{"compound": "BiInS₆Sb₂", "space_group": "No. 8", "system": "under 8 GPa pressure", "method": "PET-OMat-S+D3(BJ) (machine-learned potential)", "wavenumber of the lowest-lying optical phonon at the Brillouin zone centre (negative if imaginary) [1/cm]": 46.94}
{"compound": "rutile O₂Sn", "method": "DFT (r2SCAN)", "wavenumber of the lowest-lying optical phonon at the Brillouin zone centre (negative if imaginary) [1/cm]": 118.4, "average κL at room temperature [W/(m K)]": 46.96, "κL (⊥ c, 300 K) [W/(m K)]": 39.28, "lattice thermal conductivity κL along c at room temperature [W/(m K)]": 62.32, "directionally averaged lattice thermal conductivity at room temperature without isotope scattering [W/(m K)]": 49.79, "experiment": "thermal conductivity 0.302 W/(cm K) (ceramic, 310.5 K, 98 wt% O2Sn, bulk density 6.56 g/cm3), thermal conductivity 55 W/(m K) (rutile, in the basal plane), thermal conductivity 98 W/(m K) (along c, 300 K)"}
{"compound": "Rb2YSbTe4", "space_group": "P2/m", "system": "on the lattice of K2YSbTe4", "method": "DFT-PBEsol", "wavenumber of the lowest-lying optical phonon at the Brillouin zone centre (negative if imaginary) [1/cm]": 36.68, "direction-averaged optical dielectric constant": 9.487, "static refractive index n(0) averaged over directions": 3.080}
{"compound": "AgCu₂Ir", "space_group": "No. 123", "system": "under 2.5 GPa pressure", "method": "PET-OMat-S (machine-learned potential)", "wavenumber of the lowest-lying optical phonon at the Brillouin zone centre (negative if imaginary) [1/cm]": 86.93}
{"compound": "Al₂GaInN₄", "space_group": "No. 38", "method": "HSE12s+SOC", "wavenumber of the lowest-lying optical phonon at the Brillouin zone centre (negative if imaginary) [1/cm]": 120.1}
{"compound": "BeCd₂Te₄Zn", "space_group": "No. 82", "method": "PET-MAD-S 1.6 (machine-learned potential)", "wavenumber of the lowest-lying optical phonon at the Brillouin zone centre (negative if imaginary) [1/cm]": 47.85, "average κL at room temperature [W/(m K)]": 6.112, "κL (⊥ c, 300 K) [W/(m K)]": 6.418, "lattice thermal conductivity κL along c at room temperature [W/(m K)]": 5.497, "directionally averaged lattice thermal conductivity at room temperature without isotope scattering [W/(m K)]": 6.273}
{"compound": "RbAgS", "space_group": "P63/mmc", "method": "DFT-PBEsol", "wavenumber of the lowest-lying optical phonon at the Brillouin zone centre (negative if imaginary) [1/cm]": 49.31}
{"compound": "AsCoLa", "space_group": "No. 109", "system": "lattice parameters set to LaRhAs values", "method": "DFT-PBEsol", "wavenumber of the lowest-lying optical phonon at the Brillouin zone centre (negative if imaginary) [1/cm]": 60.05}
{"compound": "MnP-type PtSi", "system": "under uniaxial strain of -1% in the [001] direction", "method": "MACE-MPA-0 (machine-learned potential)", "wavenumber of the lowest-lying optical phonon at the Brillouin zone centre (negative if imaginary) [1/cm]": 10.90}
{"compound": "Au₃Ni", "space_group": "No. 123", "system": "under biaxial strain of -1.5% in the (001) plane", "method": "MACE-MPA-0 (machine-learned potential)", "wavenumber of the lowest-lying optical phonon at the Brillouin zone centre (negative if imaginary) [1/cm]": 55.73}
{"compound": "AlAs₄In₃", "space_group": "No. 156", "system": "under biaxial strain of +0.75% in the (0001) plane", "method": "hybrid DFT (HSE06)", "wavenumber of the lowest-lying optical phonon at the Brillouin zone centre (negative if imaginary) [1/cm]": 39.49}
{"compound": "CrGa₂O₄", "space_group": "No. 164", "method": "rVV10", "wavenumber of the lowest-lying optical phonon at the Brillouin zone centre (negative if imaginary) [1/cm]": 69.37}
{"compound": "chalcopyrite MgP₂Sn", "method": "DFT (r2SCAN)", "wavenumber of the lowest-lying optical phonon at the Brillouin zone centre (negative if imaginary) [1/cm]": 90.46, "average κL at room temperature [W/(m K)]": 18.96, "κL (⊥ c, 300 K) [W/(m K)]": 18.00, "lattice thermal conductivity κL along c at room temperature [W/(m K)]": 20.89, "directionally averaged lattice thermal conductivity at room temperature without isotope scattering [W/(m K)]": 20.06}
{"compound": "YRh2NiB", "space_group": "P4/mmm", "system": "+2% uniaxial strain along [100]", "method": "hybrid DFT (HSE06)", "wavenumber of the lowest-lying optical phonon at the Brillouin zone centre (negative if imaginary) [1/cm]": 94.39}
{"compound": "Pd₄Se", "space_group": "No. 114", "method": "DFT (r2SCAN)", "wavenumber of the lowest-lying optical phonon at the Brillouin zone centre (negative if imaginary) [1/cm]": 64.27}
{"compound": "F₂O₆P₂Se", "space_group": "No. 147", "method": "SevenNet-l3i5+D3(BJ) (machine-learned potential)", "wavenumber of the lowest-lying optical phonon at the Brillouin zone centre (negative if imaginary) [1/cm]": -112.7}
{"compound": "rutile GeO₂", "space_group": "No. 136", "system": "+2% [110] uniaxial strain, lateral dimensions fixed", "method": "DFT (LDA)", "wavenumber of the lowest-lying optical phonon at the Brillouin zone centre (negative if imaginary) [1/cm]": 158.3, "direction-averaged optical dielectric constant": 4.398, "static refractive index n(0) averaged over directions": 2.097, "experiment": "unstrained GeO2 (P42/mnm): electronic permittivity 4.1 (in the basal plane); unstrained GeO2 (crystalline, 6-coordinated Ge, P42/mnm): refractive index 2.016 (at 589 nm, mean over crystal directions if anisotropic)"}
{"compound": "FeHf₄", "space_group": "No. 87", "system": "under 6 GPa pressure", "method": "DFT-PBEsol", "wavenumber of the lowest-lying optical phonon at the Brillouin zone centre (negative if imaginary) [1/cm]": 48.74}
{"compound": "Sr2CaAu", "space_group": "P4mm", "method": "DFT-PBEsol", "wavenumber of the lowest-lying optical phonon at the Brillouin zone centre (negative if imaginary) [1/cm]": 48.59, "phonon-limited basal-plane resistivity at room temperature [micro-ohm cm]": 21.39, "phonon-induced electrical resistivity in the c direction at room temperature [micro-ohm cm]": 17.24, "electron-phonon coupling parameter": 0.195, "electronic mean free path at room temperature [nm]": 11.04}
{"compound": "MgIn2GeN4", "space_group": "I-42m", "method": "DFT-PBEsol", "wavenumber of the lowest-lying optical phonon at the Brillouin zone centre (negative if imaginary) [1/cm]": 138.2}
{"compound": "HfRh2Ni", "space_group": "P4/mmm", "method": "hybrid DFT (HSE06)", "wavenumber of the lowest-lying optical phonon at the Brillouin zone centre (negative if imaginary) [1/cm]": 138.2}
{"compound": "LiTaSe2", "space_group": "P-6m2", "method": "PET-OMat-S+D3(BJ) (machine-learned potential)", "wavenumber of the lowest-lying optical phonon at the Brillouin zone centre (negative if imaginary) [1/cm]": 153.7}
{"compound": "CHf₃N₃Nb", "space_group": "No. 221", "method": "SOGGA", "wavenumber of the lowest-lying optical phonon at the Brillouin zone centre (negative if imaginary) [1/cm]": 147.8}
{"compound": "InZnF3", "space_group": "Pm-3m", "method": "DFT-PBEsol", "wavenumber of the lowest-lying optical phonon at the Brillouin zone centre (negative if imaginary) [1/cm]": 29.03, "direction-averaged optical dielectric constant": 4.047, "static refractive index n(0) averaged over directions": 2.012, "birefringence (ne − no)": 0.000}